r²SCAN+U run on Cr2SbO6 (#136) finished: formation energy = -2.02 eV/atom
r²SCAN+rVV10 run on HgBe4Se5 (#115) finished: magnetic moment = 0.00 μB/atom
r²SCAN run on NiTi2V2N3 (P63/mmc) finished: magnetic moment = 0.00 μB/atom
r²SCAN+U run on LiNi2Ga3O7 (C2/m) finished: largest atomic moment = 1.62 μB, magnetisation = 0.00 T, size of the spin polarisation at Fermi level = 0.00 %, lead of parallel spins over the best other order = -44 meV per magnetic atom
HSE06 run on KNa2NiO2 (#139) finished: computed band gap = 2.96 eV
r²SCAN+rVV10 run on h-BN (#194) finished: density = 2.33 g/cm³, cohesive energy = 6.96 eV/atom [experimental value: density = 2.25 g/cm³ (graphite-like, crystal specific gravity), cohesive energy = 6.6 eV per atom (hexagonal)]
r²SCAN run on NaMnP (#166) finished: largest atomic moment = 3.95 μB, magnetisation = 0.00 T, lead of parallel spins over the best other order = -345 meV per magnetic atom [experimental value: NaMnP (P4/nmm): ordered moment = 3.63 μB (for Mn, at 15 K, by neutron diffraction)]
r²SCAN run on Ta3Co5B2 (P4/mbm) finished: density = 12.40 g/cm³, energy above competing phases = 39 meV/atom, cohesive energy = 6.36 eV/atom, states at Fermi level = 0.26 per eV per atom
r²SCAN+rVV10 run on (010) Cs2V2Te2S surface (#65) finished: surface energy = 0.15 J/m2
r²SCAN run on YCoGe (#189) (remark: the magnetic order is undecided) finished: largest atomic moment = 1.71 μB, magnetisation = 0.00 T, size of the spin polarisation at Fermi level = 0.00 %, lead of parallel spins over the best other order = -80 meV per magnetic atom
r²SCAN+rVV10 run on Mo2Mn3Si (P63/mmc) finished: largest atomic moment = 2.39 μB, magnetisation = 0.00 T, size of the spin polarisation at Fermi level = 0.00 %, lead of parallel spins over the best other order = -45 meV per magnetic atom
r²SCAN run on CsCl-type CsAu (Pm-3m) finished: formation energy = -0.36 eV/atom
r²SCAN run on KAlSi (#129) finished: formation energy = -0.15 eV/atom
r²SCAN+U run on tavorite LiV(PO4)F finished: shear modulus = 55 GPa, Young's modulus = 136 GPa
r²SCAN run on Nb3Mo2C (#12) finished: density = 8.62 g/cm³, energy above competing phases = 146 meV/atom, cohesive energy = 6.57 eV/atom, states at Fermi level = 0.51 per eV per atom
r²SCAN+U+rVV10 run on LaVF7 (#2) finished: formation energy = -3.67 eV/atom